r²SCAN run on Mg₆IrAu₅ (space group Cmmm) finished: bulk modulus B0 = 100 GPa
r²SCAN run on CuZn₂AlSe₄ (space group I4̄2m) finished: bulk modulus B0 = 68 GPa
r²SCAN run on SnSiO3 (space group P2/c) finished: bulk modulus B0 = 44 GPa
r²SCAN run on Sc₆CuAu₅ (space group Cmmm) finished: bulk modulus B0 = 110 GPa
r²SCAN run on delafossite copper indium oxide (space group R3̄m) finished: bulk modulus B0 = 140 GPa
r²SCAN run on Sc₄Ni₂RhZn (space group R3̄m) finished: bulk modulus B0 = 112 GPa
r²SCAN run on LaRhAs (space group P6̄m2) finished: bulk modulus B0 = 109 GPa
r²SCAN run on Ta2Ru3Pd3 (space group Pmmm) finished: bulk modulus B0 = 265 GPa
r2SCAN+rVV10 run on VMoTeSe3 (space group P3m1) finished: bulk modulus B0 = 45 GPa
r²SCAN run on Au3Ga2Bi (space group Pmmn) finished: bulk modulus B0 = 84 GPa
r2SCAN+rVV10 run on C₂₄H₃₆F₃NO₂ (space group P1) finished: bulk modulus B0 = 11 GPa
r²SCAN run on pyrochlore mercury pyroantimonate finished: bulk modulus B0 = 177 GPa
r2SCAN+U run on LiMnVO₄ (space group Cmcm) finished: bulk modulus B0 = 100 GPa
r²SCAN run on TaNbO₄ (space group C2/m) finished: bulk modulus B0 = 188 GPa
r²SCAN run on Ca₂AgGa₃Al₄ (space group P4̄m2) finished: bulk modulus B0 = 67 GPa
r²SCAN run on Li₉Al₄ (space group C2/m) finished: bulk modulus B0 = 31 GPa
r²SCAN run on Sc3O (space group P6322) finished: bulk modulus B0 = 91 GPa
r²SCAN run on TaNbB (space group Cmcm) finished: bulk modulus B0 = 238 GPa
r²SCAN run on SrNiIrAl5 (space group Imm2) finished: bulk modulus B0 = 80 GPa
r²SCAN run on YMgZn (space group P-62m) finished: bulk modulus B0 = 59 GPa
r²SCAN run on molybdenum dinitride (space group P6₃/mmc) finished: bulk modulus B0 = 349 GPa; vs experimental value: MoN2 (3-layer polytype, R3m): bulk modulus = 77 GPa (powder, 300 K, synchrotron XRD in diamond-anvil cell)
r²SCAN run on YMnRhSi2 (space group I-4m2) finished: bulk modulus B0 = 135 GPa
r²SCAN run on Zn7GaAl4 (space group P-3m1) finished: bulk modulus B0 = 86 GPa
r2SCAN+rVV10 run on SrGaBi (space group Pnma) finished: bulk modulus B0 = 35 GPa
r²SCAN run on Sr₂Cr₃As₂O₂ (space group I4/mmm) finished: bulk modulus B0 = 76 GPa
r²SCAN run on La₄Pd₃Au (space group Pmm2) finished: bulk modulus B0 = 70 GPa
r²SCAN run on Zr₆Ge₂Si (space group P6̄2m) finished: bulk modulus B0 = 128 GPa
r²SCAN run on Sc₃Al (space group P6₃/mmc) finished: bulk modulus B0 = 69 GPa
r2SCAN+rVV10 run on AuTe2S (space group P-1) finished: bulk modulus B0 = 19 GPa
r2SCAN+rVV10 run on Cs₂LiScI₆ (space group P3̄m1) finished: bulk modulus B0 = 14 GPa
r²SCAN run on CaTi₂IrO₈ (space group Cmmm) finished: bulk modulus B0 = 192 GPa
r²SCAN run on HoScS₃ (space group Pnma) finished: bulk modulus B0 = 82 GPa